Simulation summary

N2SiZn (space group R3m, No. 160), (11-20) face, film thickness 7.7 Å; PBE0@PBE; calculated band-gap energy: 3.21 eV
AlAsInSb (space group P3m1, No. 156), (11-20) face, film thickness 6.6 Å; PBEsol0; calculated band-gap energy: 1.94 eV
AuIn4 (space group C2/m), (100) surface, 12.3 Å film; r2SCAN+rVV10; calculated band-gap energy: 0.00 eV
ScSbSe2Te (space group R3m), sheet, 1 layer; HSE06; calculated band-gap energy: 1.67 eV
HgMg3S2Se2 (space group Amm2); r2SCANh; calculated band-gap energy: 2.40 eV
CrTa3Te8, freestanding sheet; LDA (remark: not the ground state); calculated band-gap energy: 0.00 eV
In6SSe5 (space group Cm, No. 8); PBE0@PBE; calculated band-gap energy: 1.63 eV
Al2AsGa2P3 (space group R3m, No. 160), (11-20) face, film thickness 7.9 Å; LDA; calculated band-gap energy: 1.22 eV
Hf3Se8Zr (space group P2/m, No. 10), freestanding sheet, 2-layer stack; PBE+D3(BJ); calculated band-gap energy: 0.35 eV
alpha-OSn, freestanding sheet, 4-layer stack; vdW-DF-C09; calculated band-gap energy: 0.25 eV [experiment: OSn (P4/nmm): optical gap = 4.2 eV (nanostructure, 1 layer, electron energy-loss onset)]
Na3HF2 (space group C2/m); GLLB-SC; calculated band-gap energy: 8.51 eV
C (space group Fd-3m), (111) surface, 8.2 Å film, hydrogen-capped; RPBE; calculated band-gap energy: 2.68 eV [experiment: bulk C (diamond, Fd-3m): band gap = 5.5 eV (298 K)]
GeO4Si (space group P-42_1m, No. 113); HSE06@PBE; calculated band-gap energy: 4.96 eV
H4K4NiPt (space group P4/mmm, No. 123), (110) face, film thickness 5.7 Å; HSEsol; calculated band-gap energy: 1.23 eV
ClFeI3Mg, freestanding sheet; PBEsol (remark: doubtful); calculated band-gap energy: 0.00 eV
GaAl5PSb4As (space group Pm); HSE06@PBE; calculated band-gap energy: 1.05 eV
Al2GaIn3N6 (space group P31m, No. 157); PBE+D3(BJ); calculated band-gap energy: 0.75 eV
FeNi2 (space group I4/mmm, No. 139), (110) face, film thickness 7.1 Å; AM05; calculated band-gap energy: 0.00 eV
Al2GaP3 (space group I-4m2, No. 119), (100) face, film thickness 3.9 Å; HSE06@PBE; calculated band-gap energy: 2.95 eV
BP (space group P-6m2, No. 187), freestanding sheet, 3-layer stack; LDA (VWN); calculated band-gap energy: 0.70 eV [experiment: bulk BP (F-43m): band gap = 2.0 eV (300 K)]
AlGaN2, (110) surface slab, around 8 Å thick, {100} surface in the parent cubic setting; LDA; calculated band-gap energy: 0.80 eV
Al2CoIr (space group Fm-3m, No. 225), (110) face, film thickness 4.1 Å; PBEsol; calculated band-gap energy: 0.00 eV
Al2GaIn3O12Zn3 (space group Cm, No. 8); HSE06@PBE; calculated band-gap energy: 3.51 eV
Cu2S (space group P43212), (001) surface, 7.8 Å film; HSE06; calculated band-gap energy: 2.09 eV [experiment: bulk Cu2S (P21/c): band gap = 1.2 eV (indirect)]